{"compound": "CuInSi2O6", "space_group": "R32", "method": "SevenNet-0 (machine-learned potential)", "enthalpy of formation [eV per atom]": -1.8}
{"compound": "AlIn2GaPSb3", "space_group": "Pm", "method": "HSE06", "ΔE_mix vs. Amm2 In3GaPSb3 and Amm2 Al3GaPSb3 [meV per atom]": 17.45}
{"compound": "RbNbO3", "space_group": "R3m", "method": "HSE06", "remark": "without LO-TO splitting", "top zone-centre optical mode [cm-1]": 643}
{"compound": "MgY2Te4", "space_group": "R-3m", "method": "HSE06+D3", "remark": "without LO-TO splitting", "top zone-centre optical mode [cm-1]": 242}
{"compound": "Cs2SnF3Br", "space_group": "I4mm", "method": "HSE06", "theoretical band-gap energy [eV]": 4.5}
{"compound": "Nb2Ni2GeSi", "space_group": "P4mm", "method": "PBEsol+DMFT", "maximum long-time d-shell magnetic moment in the paramagnetic phase [μ_B]": 0.115, "max. instantaneous d moment [μ_B]": 1.729, "quasiparticle mass enhancement": 1.256}
{"compound": "MnP-type WP", "space_group": "Pnma", "method": "PBEsol", "atomic volume [Å3/atom]": 14, "experiment": "volume = 14.39 Å³/atom (diffraction)"}
{"compound": "irarsite (IrAsS)", "space_group": "P213", "method": "PET-OMat-S (machine-learned potential)", "atomic volume [Å3/atom]": 17}
{"compound": "Rb2Na2SeTe", "space_group": "P4mm", "method": "PBEsol", "enthalpy of formation [eV per atom]": -1.0}
{"compound": "Sc3GaN4", "space_group": "Cmmm", "method": "PET-OMAD-S (machine-learned potential)", "direction-averaged lattice contribution to the thermal conductivity at 300 K [W/(m·K)]": 6.333, "Tr(κL)/3 at 300 K with zero isotopic mass variance [W/(m·K)]": 6.343}
{"compound": "ordered CaS0.5Se0.5", "space_group": "P4/mmm", "method": "r²SCAN", "direction-averaged n(0)": 2.198, "refractive index difference ne − no": -0.003}
{"compound": "InCl", "space_group": "P63/mmc", "method": "WC", "remark": "without LO-TO splitting", "top zone-centre optical mode [cm-1]": 96}